Simulation summary

compound; observed; theory; lattice parameter a [Å]
NaCl-type thorium nitride; a = 5.16 Å; optB88-vdW; 5.179
B2 titanium nickelide; a = 3.01 Å (CsCl type); AM05; 2.967